DFT results

At the r2SCAN+rVV10 level, NbTeSe4 [C2/c, no. 15] shows a calculated band gap of 0.00 eV.
According to DFT-HSE06, Mn2CSb [P63/mmc] (on the lattice of Nb2CSb) has a calculated band gap of 0.00 eV.
Experiment gives BaO (phase not stated) a band gap of 3.98 eV (2 K, direct, at X). At the PBEsol+D3 level, B8 BaO shows a calculated band gap of 2.34 eV.
At the AM05+SOC level, V3WSi2C2 [P3m1, no. 156] shows a calculated band gap of 0.00 eV.
At the WC level, SrBi2HfO6 [R3] shows a calculated band gap of 3.07 eV.
At the optB86b-vdW level, BaMgCu2P2 [P-3m1] (+1% biaxial strain in the (11-20) plane) shows a calculated band gap of 0.00 eV.
When CuSbS2 (Pnma) is measured, the band gap is 1.5 eV (approximate). At the DFT-HSE06 level, chalcostibite CuSbS2 [Pnma, no. 62] shows a calculated band gap of 1.59 eV.
At the GW (G₀W₀@PBEsol) level, Au2S [Pn-3m] (at 4 GPa) shows a calculated band gap of 2.57 eV.
At the DFT-HSE06 level, Mg3GeC2N6 [C2/m, no. 12] shows a calculated band gap of 3.50 eV.
According to DFT-r2SCAN, Ga2BP3 [P3m1, no. 156] (+2.4% [0001] uniaxial strain) has a calculated band gap of 1.04 eV.
At the DFT-HSE06 level, Hf2Mn3Fe [R-3m, no. 166] (-1% [0001] uniaxial strain) shows a calculated band gap of 0.00 eV.
At the r2SCAN+SOC level, Ti6HfAl [P-6m2, no. 187] ((0001) plane strained biaxially by +1%) shows a calculated band gap of 0.00 eV.
According to DFT-HSE06, Al6As5Sb [P3m1, no. 156] ((0001) plane strained biaxially by -1.5%) has a calculated band gap of 0.91 eV.
In experiments on Mo0.5W0.5Se2 (monolayer, P63/mmc), the optical gap is 1.65 eV (monolayer, 12 K, photoluminescence). At the HSE06+D3(BJ) level, MoWSe4 [P-6m2] shows a calculated band gap of 1.15 eV.
According to HSE12s, ZnN6 [P21/c, no. 14] has a calculated band gap of 5.11 eV.
At the LDA (VWN) level, RbAg2YCl6 [R-3, no. 148] (with the lattice vectors of KAg2YCl6) shows a calculated band gap of 2.88 eV.
At the SCAN0 level, NaInGeO4 [I-4, no. 82] shows a calculated band gap of 5.12 eV.
At the DFT-PBEsol level, Sc3SnC [Pm-3m, no. 221] shows a calculated band gap of 0.00 eV.
At the DFT-r2SCAN level, Lu4Se5S [P-1, no. 2] shows a calculated band gap of 1.57 eV.
At the vdW-DF2 level, In4BAs2PSb2 [Cm, no. 8] shows a calculated band gap of 0.00 eV.
In the lab, MgO2 (Pa-3) shows an optical gap of 4.41 eV (nanostructure, UV-Vis absorption). At the GW (G₀W₀@HSE06) level, pyrite-type MgO2 ((001) plane strained biaxially by -1%) shows a calculated band gap of 8.51 eV.
According to DFT-r2SCAN, Sc2SnS4 [C2/m, no. 12] has a calculated band gap of 0.49 eV.
At the DFT-HSE06 level, GeSi4C5 [I-4] shows a calculated band gap of 2.32 eV.
At the DFT-HSE06 level, TiSiC2 [R3m, no. 160] ((0001) plane strained biaxially by +1%) shows a calculated band gap of 1.81 eV.
At the DFT-HSE06 level, MgNa2SnSSe3 [Cm, no. 8] (with the lattice vectors of MgAg2SnSSe3) shows a calculated band gap of 2.40 eV.
At the DFT-HSE06 level, Pd2PtIn3 [P-3m1, no. 164] shows a calculated band gap of 0.00 eV.
At the evGW0@r2SCAN level, YCd2PO6 [R-3] shows a calculated band gap of 3.95 eV.
At the DD-PBE0 level, YBiO2I2 [P4mm] (+1% biaxial strain in the (001) plane) shows a calculated band gap of 2.81 eV.
In the lab, HfS2 (P-3m1) shows a band gap of 1.96 eV (n-type). At the WC level, HfS2 [C2/m, no. 12] shows a calculated band gap of 1.02 eV.
At the HSE12 level, Au2As [Fm-3m, no. 225] shows a calculated band gap of 0.00 eV.
At the HISS level, NbMo4 [R-3m, no. 166] (with the lattice vectors of VMo4) shows a calculated band gap of 0.00 eV.
According to DFT-r2SCAN, CoRh3Fe2Ga2 [Fmmm] has a calculated band gap of 0.00 eV.